Simulation summary

Within SevenNet-0 (machine-learned potential), trilithium phosphate [#121] is found to have a C44 of 53.23 GPa, a Poisson's ratio (Voigt–Reuss–Hill average) of 0.264, a polycrystalline longitudinal sound velocity of 7.049 km/s, an aggregate shear-wave velocity V$_S$ of 3.995 km/s and a θ$_D$ from the mean sound velocity of 612.6 K. Within PET-OMat-S (machine-learned potential), NaLiWO$_4$ [#82] is found to have a C44 of 14.27 GPa, a Poisson's ratio (Voigt–Reuss–Hill average) of 0.347, a polycrystalline longitudinal sound velocity of 3.237 km/s, an aggregate shear-wave velocity V$_S$ of 1.568 km/s and a θ$_D$ from the mean sound velocity of 204.0 K. Within MACE-MPA-0 (machine-learned potential), Ca$_2$PdAu$_3$Al$_2$ [#156] is found to have a C44 of 27.82 GPa, a Poisson's ratio (Voigt–Reuss–Hill average) of 0.249, a polycrystalline longitudinal sound velocity of 3.233 km/s, an aggregate shear-wave velocity V$_S$ of 1.869 km/s and a θ$_D$ from the mean sound velocity of 224.1 K. BeZn$_6$Se$_7$ [#160] was studied in PET-OMat-S (machine-learned potential), where its C44 equals 25.49 GPa, its Poisson's ratio (Voigt–Reuss–Hill average) equals 0.285, its polycrystalline longitudinal sound velocity equals 4.387 km/s, its aggregate shear-wave velocity V$_S$ equals 2.407 km/s and its θ$_D$ from the mean sound velocity equals 282.1 K. Within MACE-MPA-0 (machine-learned potential), VNi$_6$Ge$_6$ [#191] (in the unit cell of HfNi$_6$Ge$_6$) is found to have a C44 of 41.68 GPa, a Poisson's ratio (Voigt–Reuss–Hill average) of 0.317, a polycrystalline longitudinal sound velocity of 4.848 km/s, an aggregate shear-wave velocity V$_S$ of 2.510 km/s and a θ$_D$ from the mean sound velocity of 349.6 K. Zr$_4$N$_3$ [#160] was studied in MACE-MPA-0 (machine-learned potential), where its C44 equals 40.04 GPa, its Poisson's ratio (Voigt–Reuss–Hill average) equals 0.328, its polycrystalline longitudinal sound velocity equals 6.340 km/s, its aggregate shear-wave velocity V$_S$ equals 3.211 km/s and its θ$_D$ from the mean sound velocity equals 444.0 K. TiV$_2$Mn [#225] was studied in PBEsol, where its C44 equals 34.30 GPa, its Poisson's ratio (Voigt–Reuss–Hill average) equals 0.383, its polycrystalline longitudinal sound velocity equals 6.282 km/s, its aggregate shear-wave velocity V$_S$ equals 2.736 km/s and its θ$_D$ from the mean sound velocity equals 394.1 K. Ca$_3$ScPt$_4$ [#123] was studied in SevenNet-0 (machine-learned potential), where its C44 equals 24.28 GPa, its Poisson's ratio (Voigt–Reuss–Hill average) equals 0.387, its polycrystalline longitudinal sound velocity equals 3.161 km/s, its aggregate shear-wave velocity V$_S$ equals 1.357 km/s and its θ$_D$ from the mean sound velocity equals 166.4 K. Within EAM (force field), MoPt$_3$ [#166] is found to have a C44 of 37.91 GPa, a Poisson's ratio (Voigt–Reuss–Hill average) of 0.409, a polycrystalline longitudinal sound velocity of 3.969 km/s, an aggregate shear-wave velocity V$_S$ of 1.557 km/s and a θ$_D$ from the mean sound velocity of 212.2 K. Within r2SCAN, Sc$_3$Al [#221] is found to have a C44 of 55.69 GPa, a Poisson's ratio (Voigt–Reuss–Hill average) of 0.224, a polycrystalline longitudinal sound velocity of 6.332 km/s, an aggregate shear-wave velocity V$_S$ of 3.775 km/s and a θ$_D$ from the mean sound velocity of 446.2 K. AgAuSn [#216] was studied in LDA, where its C44 equals 13.56 GPa, its Poisson's ratio (Voigt–Reuss–Hill average) equals 0.454, its polycrystalline longitudinal sound velocity equals 3.252 km/s, its aggregate shear-wave velocity V$_S$ equals 0.947 km/s and its θ$_D$ from the mean sound velocity equals 115.9 K. MgTlAlTe4 [I-4] (on the lattice of MgInAlTe4) was studied in PET-OMAD-S (machine-learned potential), where its C44 equals 19.23 GPa, its Poisson's ratio (Voigt–Reuss–Hill average) equals 0.283, its polycrystalline longitudinal sound velocity equals 2.890 km/s, its aggregate shear-wave velocity V$_S$ equals 1.590 km/s and its θ$_D$ from the mean sound velocity equals 165.0 K. tantalum monophosphide [#194] was studied in PET-OMAD-S (machine-learned potential), where its C44 equals 28.12 GPa and its Poisson's ratio (Voigt–Reuss–Hill average) equals 0.421. Within SevenNet-l3i5 (machine-learned potential), Ca$_2$Ti$_2$O$_5$ [#123] is found to have a C44 of 41.64 GPa, a Poisson's ratio (Voigt–Reuss–Hill average) of 0.293, a polycrystalline longitudinal sound velocity of 7.438 km/s, an aggregate shear-wave velocity V$_S$ of 4.021 km/s and a θ$_D$ from the mean sound velocity of 578.3 K. La$_2$AgPb [#225] was studied in PBEsol, where its C44 equals 22.38 GPa, its Poisson's ratio (Voigt–Reuss–Hill average) equals 0.384, its polycrystalline longitudinal sound velocity equals 2.972 km/s, its aggregate shear-wave velocity V$_S$ equals 1.290 km/s and its θ$_D$ from the mean sound velocity equals 141.4 K. Cu2ScIn5P4S4 [I-42m] was studied in MACE-MPA-0 (machine-learned potential), where its C44 equals 27.38 GPa, its Poisson's ratio (Voigt–Reuss–Hill average) equals 0.347, its polycrystalline longitudinal sound velocity equals 4.516 km/s, its aggregate shear-wave velocity V$_S$ equals 2.184 km/s and its θ$_D$ from the mean sound velocity equals 252.7 K. Within GFN1-xTB (tight binding), HfPd$_8$ [#139] is found to have a C44 of 43.39 GPa, a Poisson's ratio (Voigt–Reuss–Hill average) of 0.378, a polycrystalline longitudinal sound velocity of 3.930 km/s, an aggregate shear-wave velocity V$_S$ of 1.743 km/s and a θ$_D$ from the mean sound velocity of 229.3 K. Within PBEsol, wurtzite gallium(III) antimonide is found to have a C44 of 24.24 GPa, a Poisson's ratio (Voigt–Reuss–Hill average) of 0.253, a H$_V$ (empirical estimate) of 4.540 GPa, a polycrystalline longitudinal sound velocity of 4.039 km/s, an aggregate shear-wave velocity V$_S$ of 2.322 km/s and a θ$_D$ from the mean sound velocity of 251.3 K. In the lab, GaSb (F-43m) shows a Poisson's ratio of 0.248 (isotropic average of measured elastic constants), a Knoop hardness of 4.5 GPa, a longitudinal speed of sound of 4.3 km/s and a transverse speed of sound of 2.52 km/s. In the lab, GaSb (sphalerite, F-43m) shows a Debye temperature of 270 K (at 80 K). Within PBEsol, VPd$_2$Au [#166] (remark: doubtful: differences from other cells or methods may come from unequal k-meshes, smearings or other settings) is found to have a C44 of 50.17 GPa. Ta4Ru3Co [I4/mmm] was studied in SevenNet-0 (machine-learned potential), where its C44 equals 37.37 GPa, its Poisson's ratio (Voigt–Reuss–Hill average) equals 0.447, its polycrystalline longitudinal sound velocity equals 3.771 km/s, its aggregate shear-wave velocity V$_S$ equals 1.172 km/s and its θ$_D$ from the mean sound velocity equals 158.0 K. chalcopyrite AgTlTe$_2$ was studied in r2SCAN, where its C44 equals 17.88 GPa, its Poisson's ratio (Voigt–Reuss–Hill average) equals 0.352, its polycrystalline longitudinal sound velocity equals 2.856 km/s, its aggregate shear-wave velocity V$_S$ equals 1.363 km/s and its θ$_D$ from the mean sound velocity equals 139.2 K. Nd3Pt2In3 [P-62m] was studied in SevenNet-0 (machine-learned potential), where its C44 equals 21.32 GPa, its Poisson's ratio (Voigt–Reuss–Hill average) equals 0.384, its polycrystalline longitudinal sound velocity equals 3.143 km/s, its aggregate shear-wave velocity V$_S$ equals 1.365 km/s and its θ$_D$ from the mean sound velocity equals 156.0 K. FeCu$_8$ [#139] was studied in EAM (force field), where its C44 equals 74.28 GPa, its Poisson's ratio (Voigt–Reuss–Hill average) equals 0.354, its polycrystalline longitudinal sound velocity equals 4.720 km/s, its aggregate shear-wave velocity V$_S$ equals 2.245 km/s and its θ$_D$ from the mean sound velocity equals 329.7 K. Within SevenNet-0+D3(BJ) (machine-learned potential), Ba$_2$HgSe$_2$F$_2$ [#115] is found to have a C44 of 24.02 GPa, a Poisson's ratio (Voigt–Reuss–Hill average) of 0.314, a polycrystalline longitudinal sound velocity of 3.289 km/s, an aggregate shear-wave velocity V$_S$ of 1.714 km/s and a θ$_D$ from the mean sound velocity of 195.4 K.